When rock-salt CrN [Fm-3m, No. 225] is calculated with revPBE (remark: not the ground state), the net spin moment is 1.1 μ_B/atom.
We ran SevenNet-l3i5 (machine-learned potential) on ZrMoN₂ [P-3m1, No. 164] and found that its formation enthalpy is -0.8 eV atom⁻¹.
When MgZn2O3 [Cm] (Cm order with 44% unlike pairs) is calculated with DFT-PBEsol (remark: doubtful: it includes the strain energy of another functional's geometry), the formation enthalpy is -1.8 eV atom⁻¹.
We ran DFT (LDA) on HfZrNbS6 [P3m1] (+1.2% shear strain between [1-100] and [11-20]) and found that its calculated energy band gap is 0.0 eV.
We ran HSE06@PBE on CuAu-ordered Ga₂PAs [P-4m2, No. 115] ((001) biaxial strain, ε = -2%) and found that its calculated energy band gap is 1.6 eV. As measured, unstrained GaP0.5As0.5 (alloy, F-43m) has a band gap of 2.05 eV.
We ran DFT-PBEsol on Co₈GeSi₇ [Pm, No. 6] (remark: doubtful: it includes the strain energy of another functional's geometry) and found that its formation enthalpy is -0.6 eV atom⁻¹.
We ran SevenNet-0 (machine-learned potential) on In₅P₂Sb₃ [I-4m2, No. 119] and found that its elastic modulus C44 is 14.84 GPa, its Poisson's ratio (Voigt–Reuss–Hill average) is 0.359, its Vickers hardness H_V from an empirical formula is 1.897 GPa, its polycrystalline longitudinal sound velocity is 3.328 km/s, its shear sound speed (polycrystalline) is 1.562 km/s and its θ_D^el is 164.4 K.
We ran revPBE on a sheet of BiCl3 and found that its calculated lowest direct band-gap energy E_dir is 3.479 eV.
When TiWC [P3m1, No. 156] is calculated with DFT-PBEsol, the volume is 12 Å^3/atom.
When a nanosheet of Sb₂S₃ (-0.8% uniaxial strain along the shortest lattice vector) is calculated with DFT-PBE, the average distance from each atom to its closest neighbor is 2.718 Å, the out-of-plane distance between the outermost atoms is 6.535 Å, the minimum first-shell distance around S is 2.672 Å, the longest S bond length in the first coordination shell is 2.905 Å and the in-plane lateral strain is 0.212 %.
We ran DFT-r2SCAN on AgCrSe₂ [R-3m, No. 166] (with the lattice vectors of NaCrSe₂) and found that its maximum site-projected spin moment is 3.231 μ_B. Experimentally, AgCrSe2 (R3m) has an ordered moment of 2.53 μB (for Cr, at 1.5 K, by neutron diffraction, on a powder).
We ran DFT-PBE on WHf4C5 [R-3m] and found that its DOS within ~0.2 eV of E_F is 0.202 states/eV per atom.
When Mn₂BiBr [P3m1, No. 156] is calculated with DFT-r2SCAN (remark: doubtful: it includes the strain energy of another functional's geometry), the formation enthalpy is -0.3 eV atom⁻¹.
When YSc₂InN₄ [I4/mmm, No. 139] is calculated with DFT-PBE, the m_e* is 0.32 m0.
We ran PBE0@PBE on Mg₂H₂GeO₅ [Imm2, No. 44] (with the lattice vectors of Mg₂H₂SiO₅) and found that its calculated lowest direct band-gap energy E_dir is 6.721 eV.
We ran DFT-PBEsol on Hf₃Sn₃N₈ [R3, No. 146] and found that its Voigt–Reuss–Hill shear modulus is 27.94 GPa, its VRH Young's modulus is 77.39 GPa, its elastic modulus C11 is 168.4 GPa, its elastic modulus C12 is 85.34 GPa and its elastic modulus C13 is 77.47 GPa.